Calculated properties

As measured, bulk YTaO4 (C2/c) has an optical gap of 5.0 eV (single crystal, absorption edge from Tauc plots of polarized transmittance). Within HSE06@PBE, a (010) slab of monoclinic YTaO₄ (yttrium tantalate) in P2₁/c, #14 (thickness t = 7.4 Å) is found to have a theoretical minimum vertical band gap of 5.394 eV. trigonal ZrAsBr in P3m1, #156 was studied in rSCAN, where its theoretical minimum vertical band gap equals 1.852 eV. As measured, ZrO2 (tetragonal, P42/nmc) has a smallest direct gap of 5.87 eV (film, nanostructure, 5 nm layers in Al2O3 nanolaminate, Al2O3 absorption subtracted, optical transmission and reflection). A (100) slab of t-zirconium dioxide (thickness t = 9.1 Å) was studied in HSE06@PBE, where its theoretical minimum vertical band gap equals 4.920 eV. Within PBE0@PBE, a (010) slab of cotunnite-type calcium hydride (thickness t = 3.5 Å) is found to have a theoretical minimum vertical band gap of 5.458 eV. In experiments on bulk HgI2 (P42/nmc), the band gap is 2.13 eV (300 K). A free-standing 2D crystal of coccinite (mercury(II) iodide) (1-layer slab) was studied in HSE06@PBE, where its theoretical minimum vertical band gap equals 2.862 eV. Within HSE06@PBE, a (010) slab of orthorhombic RbO in Immm, #71 (thickness t = 11.9 Å) is found to have a theoretical minimum vertical band gap of 2.679 eV. rhombohedral NaAlSSe in R3m, #160 was studied in PBE0@PBE, where its theoretical minimum vertical band gap equals 4.177 eV. When MgZnO2 (alloy, P63mc) is measured, the band gap is 4.5 eV (film). Within HSE06@PBE, the (11-20) surface of MgZnO2 in P3m1 (8.2 Å film) is found to have a theoretical minimum vertical band gap of 3.899 eV. When GeO2 (rutile, P42/mnm) is measured, the band gap is 4.6 eV. Within HSE06@PBE, pyrite-type germania is found to have a theoretical minimum vertical band gap of 2.147 eV. Measurements on bulk Sb2SeTe2 (alloy, R-3m) find a band gap of 0.38 eV (4.2 K, infrared transmission). Within LDA, a free-standing 2D crystal of rhombohedral Sb₂SeTe₂ in R3̄m, #166 (3-layer-thick film) is found to have a theoretical minimum vertical band gap of 0.350 eV. Experimentally, bulk SiO2 (P42/mnm) has an optical gap of 8.75 eV (single crystal, 290 K, optical absorption threshold). Within PBE+D3(BJ), a (110) slab of stishovite (silicon dioxide) (thickness t = 11.9 Å) is found to have a theoretical minimum vertical band gap of 3.826 eV. A free-standing 2D crystal of trigonal Sn₄TeS₃Se₄ in P3m1, #156 (1-layer slab) was studied in PBE+D3(BJ), where its theoretical minimum vertical band gap equals 0.727 eV. A free-standing 2D crystal of rhombohedral BiSbSTe₂ in R3m, #160 (2-layer-thick film) was studied in HSE06@PBE, where its theoretical minimum vertical band gap equals 0.849 eV. A free-standing 2D crystal of monoclinic Sb₄S₃Te₃ in Cm, #8 (1-layer slab) was studied in HSE06@PBE, where its theoretical minimum vertical band gap equals 1.371 eV. Within r2SCAN+rVV10, trigonal Al₃As₂Sb in P3m1, #156 is found to have a theoretical minimum vertical band gap of 1.173 eV. Within LDA, a free-standing 2D crystal of monoclinic CdGeI₄ in Pm, #6 (1-layer slab) is found to have a theoretical minimum vertical band gap of 2.358 eV. rhombohedral KYS₂ in R3̄m, #166 was studied in HSE06, where its theoretical minimum vertical band gap equals 4.097 eV. Within HSE06@PBE, a (110) slab of tetragonal RbKCl₂ in P4/mmm, #123 (thickness t = 19.7 Å) is found to have a theoretical minimum vertical band gap of 6.025 eV. A sheet of Hg2SiO4 in Fddd (2 layers) was studied in HSE06, where its theoretical minimum vertical band gap equals 4.531 eV. In the lab, bulk InGaZnO4 (R-3m) shows a band gap of 3.5 eV (single crystal). A (112̄0) slab of rhombohedral InGaZnO₄ (IGZO) in R3m, #160 (thickness t = 8.2 Å) was studied in HSE06, where its theoretical minimum vertical band gap equals 3.295 eV. Within PBE0@PBE, a (101̄0) slab of hexagonal AlInO₃ in P6₃/mmc, #194 (thickness t = 11.3 Å) is found to have a theoretical minimum vertical band gap of 3.763 eV. In the lab, Ga2AlN3 (alloy, P63mc) shows a band gap of 4.09 eV (film, photoluminescence peak). Within LDA, the (11-20) surface of Ga2AlN3 in P3m1 (4.7 Å film) is found to have a theoretical minimum vertical band gap of 1.403 eV. Within HSE06, a (112̄0) slab of trigonal Ge₅Si in P3m1, #156 (8.1 Å thick hydrogen-passivated film) is found to have a theoretical minimum vertical band gap of 1.888 eV. Within HSE06@PBE, the (11-20) surface of SiGe in R3m (13.9 Å film, hydrogen-capped) is found to have a theoretical minimum vertical band gap of 1.393 eV.